Computed values

* Li₂BaMg₂Si₂ (space group R3̄m, No. 166): r²SCAN+rVV10 volume per atom 22.3 Å³ per atom; vs measured: volume 22.52 Å³/atom (293 K, diffraction)
* LaNb₂Ge₂ (space group I4/mmm, No. 139): PBEsol bulk modulus B 124 GPa
* Li₂HgGeO₄ (space group I4̄2m, No. 121): r2SCAN hydrostatic piezoelectric charge coefficient 0.0 pC/N, maximum shear piezoelectric coefficient 14.4 pC/N, highest piezoelectric coupling k² for thickness-shear vibration 10.5 %
* LiBa₂RuO₆ (space group Fm3̄m, No. 225): r2SCAN ΔHf -2.09 eV atom⁻¹